First-principles data

Crystal & Space group & System & Functional & Volume [Å³ per atom] & experiment \\
\hline
LaLu2BiO6 & No. 26 & non-spin-polarized & PBE & 14.9 & - \\
SrHgSe2 & No. 26 & - & r2SCAN+rVV10 & 28.2 & - \\
SrCa2TeO6 & No. 2 & - & r2SCAN & 14.8 & - \\
Ta2C & No. 58 & non-spin-polarized & PBE & 13.9 & Ta2C (P-3m1): volume = 13.77 Å³/atom (293 K, diffraction) \\
Y6CoTe2 & No. 38 & - & r2SCAN & 26.9 & - \\
Pb3CuO3Br2 & No. 12 & - & r2SCAN & 23.6 & - \\
Co2ReO6 & P42/mnm & - & r2SCAN & 9.4 & - \\
LiBC & No. 194 & - & r2SCAN & 7.6 & - \\
Na2BeSiO4 & No. 82 & - & r2SCANh & 10.4 & Na2BeSiO4 (Pca21): volume = 10.51 Å³/atom (diffraction) \\
LuPdAl & No. 189 & - & r2SCAN & 18.9 & - \\
Fe4Co2B3 & No. 140 & - & r2SCAN & 8.9 & - \\
SbCl5 & C2/m & - & r2SCAN+D4 & 28.0 & SbCl5 (P63/mmc): volume = 31.50 Å³/atom (diffraction) \\